DFT results

1. Fr2CsRbPt2H4 (Amm2): GGA-PBEsol (remark: doubtful) average electronic part of the relative permittivity 5.458, zero-frequency electronic refractive index (directional average) 2.336
2. CsCl-type ZnMn: vdW-DF atomic volume 14 Å3/atom [measured: volume 14.47 Å³/atom (diffraction)]